PBEsol predicts that Pt<sub>3</sub>Pd<sub>5</sub>V<sub>4</sub> in C2 has a cell volume per atom of 14.0 Å³ per atom. SOGGA11-X gives GaHg<sub>2</sub>CuSe<sub>4</sub> in C2 a calculated band-gap energy of 2.23 eV. r²SCAN gives W<sub>4</sub>Mn<sub>8</sub>TiTa<sub>3</sub> in Pm-3m a cell volume per atom of 13.5 Å³ per atom. PBEsol predicts that Rh4Pt3 in Imm2 has an a of 2.714 Å, a cell parameter along the b axis of 3.831 Å, a lattice parameter c of 19.04 Å, a crystal density of 16.72 g/cm³ and a mean nearest-neighbour (NN) spacing of 2.673 Å. BEEF-vdW gives Co<sub>2</sub>Ti<sub>2</sub>SiGe in Pmc2<sub>1</sub> (Pmc21 atomic arrangement with 25% mixed pairs) (remark: doubtful: it includes the strain energy of another functional's geometry) a formation energy from the elements of -0.66 eV/atom. GLLB-SC gives SiO<sub>2</sub> in P1 (+2% uniaxial deformation along [100], cell otherwise fixed) (remark: doubtful) a hole conductivity effective mass (directional harmonic mean) of 5.507 m_0. HSE06 predicts that In2Al4As5Bi in P3m1 (-1.5% biaxial strain in the (0001) plane) has an out-of-plane strain normal to (0001) of 0.829 %. r²SCAN predicts that Al<sub>2</sub>In<sub>3</sub>B<sub>2</sub>N<sub>7</sub> in I4mm (pressure: 9 GPa) has a near-Fermi-level density of states (DOS, window half-width ≈ 0.4 eV) of 0.086 states/eV per atom. TM gives CuIn<sub>4</sub>O<sub>7</sub> in C2/m a calculated band-gap energy of 0.00 eV. r²SCAN gives Hg<sub>2</sub>MgS<sub>3</sub> in Cc (uniaxial strain ∥ [010]: -1.2%) a cell volume per atom of 24.8 Å³ per atom. HSE06 predicts that CoCaGe in Pnma (pressure: 6 GPa) has a cell volume per atom of 16.2 Å³ per atom. vdW-DF-C09 predicts that TiAl<sub>2</sub>MgO<sub>6</sub> in P-3m1 (remark: doubtful: it includes the strain energy of another functional's geometry) has a formation energy from the elements of -3.13 eV/atom. PET-OMat-S (machine-learned potential) predicts that Al<sub>5</sub>CuIrTa in P3m1 has a frequency of the lowest Γ-point optical mode (negative values denote imaginary frequencies) of 75.03 cm-1. PBEsol predicts that PdCo6 in C2/m has a net magnetic moment μ of 1.46 μB/atom. SCAN gives Al<sub>4</sub>CuIr<sub>5</sub> in P4/mmm (remark: doubtful: it includes the strain energy of another functional's geometry) a formation energy from the elements of -0.93 eV/atom. PBEsol gives Bi<sub>2</sub>Cu<sub>3</sub>K<sub>2</sub>Rb in R-3m (remark: doubtful) a relative permittivity ε<sub>r</sub> (electronic contribution, averaged over directions) of 9.869 and a directionally averaged long-wavelength refractive index of 3.142. r²SCAN gives Ta<sub>2</sub>AsP in Imm2 (Imm2 atomic arrangement with 33% mixed pairs) a crystal density of 11.71 g/cm³, a mean nearest-neighbour (NN) spacing of 2.556 Å, an a of 3.374 Å, a cell parameter along the b axis of 3.387 Å and a lattice parameter c of 34.81 Å. PBEsol gives FeCo4Cu3 in Pmmm (+2% biaxial strain in the (100) plane) a near-Fermi-level density of states (DOS, window half-width ≈ 0.2 eV) of 0.992 states/eV per atom, a DOS spin polarization near E<sub>F</sub> of -65.05 %, a maximum atom-resolved spin moment of 2.601 Bohr magnetons, an elastic strain energy of 4.702 meV per atom and a ⟨σ<sub>∥</sub>⟩ (tension positive) of 3.003 GPa. HSE06 predicts that Ni<sub>4</sub>Nb<sub>2</sub>TaHfSi<sub>8</sub> in I4mm (spin-restricted) has a calculated band-gap energy of 0.00 eV. When TaRbO3 (C2/m) is measured, the volume is 16.53 Å³/atom (diffraction). LDA predicts that TaRbO<sub>3</sub> in Pm-3m has a cell volume per atom of 12.7 Å³ per atom. mBEEF predicts that Mn<sub>8</sub>P<sub>2</sub>Sb<sub>5</sub>As in Cm has a near-Fermi-level density of states (DOS, window half-width ≈ 0.4 eV) of 0.569 states/eV per atom, a DOS spin polarization near E<sub>F</sub> of -18.75 % and a maximum atom-resolved spin moment of 2.933 Bohr magnetons. PET-OMat-S (machine-learned potential) predicts that Sn<sub>2</sub>Cu<sub>3</sub>Ag<sub>3</sub> in R3m has a formation energy from the elements of 0.06 eV/atom. MEAM (force field) predicts that rock-salt AlN (uniaxial strain ∥ [110]: -2%) has an elastic strain energy of 6.016 meV per atom and a uniaxial normal stress (compression negative) of -11.48 GPa. PET-OMAD-S (machine-learned potential) predicts that ScGaIn<sub>4</sub>Sb<sub>6</sub> in Pmm2 has a cell volume per atom of 33.6 Å³ per atom. PBEsol0 predicts that eriochalcite (H<sub>4</sub>CuO<sub>2</sub>Cl<sub>2</sub>) has a maximum atom-resolved spin moment of 0.722 Bohr magnetons. PBEsol+DMFT predicts that FePdNi in Ama2 has a largest paramagnetic-state d-shell local moment at long times of 2.666 Bohr magnetons and a maximum equal-time d-shell moment of 2.843 Bohr magnetons. TPSS gives Cu2MgSnS2Se2 in C2 a calculated band-gap energy of 0.24 eV. N12-SX gives Hg<sub>2</sub>TlCsSb<sub>2</sub> in P-3m1 a calculated band-gap energy of 0.00 eV. rev-vdW-DF2 gives B<sub>2</sub>Br<sub>3</sub>I<sub>3</sub> in Pm (pressure: 6 GPa) a calculated band-gap energy of 1.98 eV. MACE-MPA-0 (machine-learned potential) gives In4GaSb2As3 in Cm (+1% biaxial strain in the (100) plane, other dimensions held) an elastic strain energy of 2.082 meV per atom and a ⟨σ<sub>∥</sub>⟩ (tension positive) of 1.056 GPa. mTASK gives SnEu<sub>3</sub>SeTe<sub>3</sub> in R3m a near-Fermi-level density of states (DOS, window half-width ≈ 0.2 eV) of 0.508 states/eV per atom, a DOS spin polarization near E<sub>F</sub> of 100 % and a maximum atom-resolved spin moment of 6.796 Bohr magnetons. r²SCAN predicts that CuPtPS<sub>2</sub> in Cmc2<sub>1</sub> has a cell volume per atom of 16.6 Å³ per atom.